At the revPBE level, AgFeC2O6 (R-3) (-1% uniaxial strain parallel to [0001]) (remark: not the ground state) shows a theoretical energy band gap of 0.36 eV. According to HSE06@PBE, PtZnO2 (P4/nmm) has a theoretical energy band gap of 2.15 eV. As measured, Ga0.75Al0.25N (alloy, P63mc) has a band gap of 3.95 eV (film, 106 nm, 300 K, spectroscopic ellipsometry). At the RPBE level, ordered Ga0.75Al0.25N (P-43m) shows a theoretical energy band gap of 1.94 eV. According to DFT (PBEsol), SrMgCuAs2 (P3m1) has a theoretical energy band gap of 0.00 eV. According to HSE06@PBE, Ruddlesden-Popper Ba2ZrO4 (I4/mmm) has a theoretical energy band gap of 4.96 eV. At the HSE06@PBE level, SrLa2SnO6 (P21/c) (at 6 GPa) shows a theoretical energy band gap of 3.63 eV. According to PBE+D3(BJ), a 2D sheet of WMo2SnTe8 has a theoretical energy band gap of 0.00 eV. According to HSE06@PBE, ordered CdS0.125Se0.125Te0.75 (Pmm2) has a theoretical energy band gap of 1.14 eV. According to DFT (PBEsol), MnCoNi (P3m1) (ε_biax = +3% in the (0001) plane) has a theoretical energy band gap of 0.00 eV. According to DFT (PBE), Fe2CoPd2Ni (Amm2) (+3% [010] uniaxial strain, lateral dimensions fixed) has a theoretical energy band gap of 0.00 eV. According to HSE06 hybrid DFT, Ru4Ge3C (R3) (remark: doubtful: the step to a band edge, which was taken from another method's bands, may not hold here) has a theoretical energy band gap of 0.56 eV. According to GW (G0W0@PBE), KNbO3 (P4mm) has a theoretical energy band gap of 2.68 eV. According to DFT (PBEsol), MoPtSi (F-43m) (lattice parameters set to MoNiSi values) has a theoretical energy band gap of 0.00 eV. At the GW (G0W0@PBE) level, WMoS2Te2 (P3m1) (+1.6% uniaxial strain along [1-100]) shows a theoretical energy band gap of 0.59 eV. According to PBE0@PBE, SnMgO2 (Cm) has a theoretical energy band gap of 2.75 eV. At the optB88-vdW level, CoAg2Cu (P2/m) (+1.6% biaxial strain in the (010) plane) shows a theoretical energy band gap of 0.00 eV. In experiments on unstrained NiWO4 (monoclinic wolframite, P2/c), the band gap is 3.0 eV (powder, 300 K, optical absorption). At the HSE06 hybrid DFT level, monoclinic nickel(II) tungstate (-3.6% uniaxial strain parallel to [001]) shows a theoretical energy band gap of 3.42 eV. At the DFT (PBEsol) level, Ge2ZrSiO6 (P4/mmm) shows a theoretical energy band gap of 1.13 eV. According to HSE06@PBE, Tl2SiF6 (thallium(I) hexafluorosilicate) (Fm-3m) (ε_biax = -2% in the (111) plane) has a theoretical energy band gap of 6.00 eV. According to DFT (PBE), PbBe3O4 (P-62c) (lattice parameters set to BaBe3O4 values) has a theoretical energy band gap of 3.37 eV. According to WC, WVO4 (Pc) (lattice parameters set to TiVO4 values) has a theoretical energy band gap of 0.00 eV. According to TPSS, B2NP (R3m) has a theoretical energy band gap of 0.16 eV. At the LDA (VWN) level, Ti2HfCN2 (Imm2) (-0.5% uniaxial strain parallel to [100]) shows a theoretical energy band gap of 0.00 eV. According to RPBE, ordered Hf0.75Zr0.25O2 (P-4m2) has a theoretical energy band gap of 4.44 eV. At the WC level, YGaAl2N4 (C2/m) shows a theoretical energy band gap of 1.79 eV. At the r2SCAN meta-GGA level, ordered Sc0.75Al0.25N (P-6m2) shows a theoretical energy band gap of 1.37 eV. At the WC level, PbSiGeC (R3m) (lattice parameters set to SnSiGeC values) shows a theoretical energy band gap of 0.00 eV. As measured, unstrained Na4SnS4 (tetragonal, second modification) has a band gap of 3.25 eV. According to r2SCAN meta-GGA, Na4SnS4 (sodium orthothiostannate) (P-42_1c) (+2% [110] uniaxial strain, lateral dimensions fixed) has a theoretical energy band gap of 2.55 eV. At the DFT (PBEsol) level, a sheet of Ti2Sn2TeS3Se4 (on the lattice of Hf2Sn2TeS3Se4) shows a theoretical energy band gap of 0.15 eV. According to MS2, SnPbO2 (Cmc2_1) has a theoretical energy band gap of 1.40 eV. At the HSE06 hybrid DFT level, Y2NClI2 (P-4m2) (lattice parameters set to La2NClI2 values) shows a theoretical energy band gap of 1.46 eV. At the HSE06@PBE level, WMoO6 (P4/n) (-0.75% uniaxial strain along [100]) shows a theoretical energy band gap of 2.26 eV.